As measured, Ca2BN2Cl (Pnma) has a band gap of 3.99 eV (powder, diffuse reflectance). According to HSE06, Ca2BN2Cl (space group #166) has a computed E_g^dir of 4.58 eV.

At the r2SCAN level, VBe2O3F3 (space group #5) shows a computed E_g^dir of 3.51 eV.

According to HSE06, CdGeS3 (space group #122) has a computed E_g^dir of 3.18 eV.

According to r2SCAN, AlLuO3 (space group #194) has a computed E_g^dir of 4.57 eV.

According to HSE06, TaInK2Se4 (space group #121) has a computed E_g^dir of 2.41 eV.

According to HSE06+D3, ScNaCl4 (space group #13) has a computed E_g^dir of 5.36 eV and a density of 2.42 g/cm³.

In the lab, Nb2BaO6 (C2221) shows a band gap of 3.77 eV (powder, diffuse reflectance). According to HSE06, Nb2BaO6 (space group #60) has a computed E_g^dir of 5.21 eV.

At the HSE06 level, PbICl (space group #166) shows a computed E_g^dir of 3.21 eV.

At the HSE06 level, CsAgF4 (space group I-4m2) shows a computed E_g^dir of 4.26 eV.

At the HSE06 level, SbCl3 (space group #62) shows a computed E_g^dir of 4.60 eV.

According to HSE06, CdHgZr (space group #216) has a computed E_g^dir of 0.32 eV.

According to r2SCAN, AgBa3S3Cl (space group #160) has a computed E_g^dir of 2.24 eV.

At the HSE06 level, Sn2ZnBeAs4 (space group #82) shows a computed E_g^dir of 1.15 eV.

At the HSE06 level, Cr2Tl3RbO8 (space group #11) shows a computed E_g^dir of 3.45 eV.

At the HSE06 level, C3SeCl (space group Pma2) shows a computed E_g^dir of 2.80 eV.

At the HSE06 level, Na2Cs3GeAs3 (space group #189) shows a computed E_g^dir of 1.68 eV.

At the HSE06 level, LiScC2N4 (space group #12) shows a computed E_g^dir of 4.09 eV.

At the HSE06 level, CaBaF6 (space group #10) shows a computed E_g^dir of 2.36 eV.

According to r2SCAN+rVV10, CdZnAs4 (space group F222) has a computed E_g^dir of 1.26 eV.

According to HSE06, Cd2MgLi3As3 (space group #119) has a computed E_g^dir of 1.30 eV.

At the HSE06 level, Tl2NaF3 (space group #139) shows a computed E_g^dir of 3.96 eV.

According to HSE06, GaLiSiO4 (space group #82) has a computed E_g^dir of 6.77 eV, a density of 3.35 g/cm³ and an E_hull (compound itself excluded from the hull) of 38 meV/atom.

According to HSE06, Tl2Cu2ZrSe4 (space group C2/m) has a computed E_g^dir of 0.77 eV.

When RbGeCl3 (P21/m) is measured, the optical gap is 3.9 eV (powder, UV-visible absorption edge). At the r2SCAN level, RbGeCl3 (space group #161) shows a computed E_g^dir of 3.49 eV.